Calculated properties

| Formula | Symmetry | System | Theory | Remark | Result | measured |
|---|---|---|---|---|---|---|
| Zn$_{3}$Ga | Immm, No. 71 | - | MACE-MPA-0 (machine-learned potential) | - | volume 16 Å³ per atom | - |
| MoSSe | P-3m1 | - | GFN1-xTB (tight binding) | doubtful: it relaxed to a cell whose proportions differ from the given one's by over 8% | shear modulus (Hill average) 21.22 GPa; Young's modulus (Hill average) 55.35 GPa; elastic constant C11 137.5 GPa; elastic constant C12 38.24 GPa; elastic constant C13 12.95 GPa | - |
| InAl$_{3}$P$_{2}$As$_{2}$ | Pm, No. 6 | +1.6% (001) biaxial strain | SevenNet-0 (machine-learned potential) | - | volume 24 Å³ per atom | - |
| GeSe | - | nanosheet | PBEsol | - | mean in-plane Young's modulus of the sheet 47.09 N/m | - |
| MnFeNi6 | P4/mmm | - | PBE | - | formation energy -0.1 eV per atom | - |
| Janus SnSSe | - | at a pressure of 3 GPa | HSE06 | - | computed band gap 1.0 eV | SnSSe (alloy, P-3m1): band gap 1.59 eV (nanostructure, diffuse reflectance) |
| FeCoNi | I4mm | +1% biaxial strain in the (100) plane | PBEsol | - | density of states within about 0.2 eV of the Fermi level 1.138 states/eV per atom; mean Fermi velocity 2.564 10⁵ m/s; spin polarisation near the Fermi level -68.60 %; largest spin moment on one atom 2.588 μB | - |
| Zr$_{3}$Si$_{3}$N$_{8}$ | P$\bar{6}$, No. 174 | - | PET-OMAD-S (machine-learned potential) | - | bulk modulus 116 GPa | - |
| LiGaSe$_{2}$ | R3m, No. 160 | - | SevenNet-0 (machine-learned potential) | without LO-TO splitting | highest zone-center phonon frequency 350 cm⁻¹ | - |
| InVO$_{3}$ | R3c, No. 161 | - | PBEsol | - | lattice constant a 5.290 Å; lattice constant c 13.64 Å; density 6.442 g/cm³; mean distance to the nearest neighbour 2.004 Å; shortest distance from O to its first shell of neighbours 1.975 Å; longest distance from O to its first shell of neighbours 2.323 Å | - |
| Na$_{2}$LaNdO$_{4}$ | I$\bar{4}$m2, No. 119 | - | PBEsol | doubtful: the run may have ended in a false, metastable or unconverged electronic or spin state | largest spin moment on one atom 2.819 μB | - |
| BaPbHf$_{2}$O$_{6}$ | P4/mmm, No. 123 | - | SevenNet-l3i5 (machine-learned potential) | - | lowest optical phonon at the zone centre (negative if imaginary) -79.91 cm⁻¹ | - |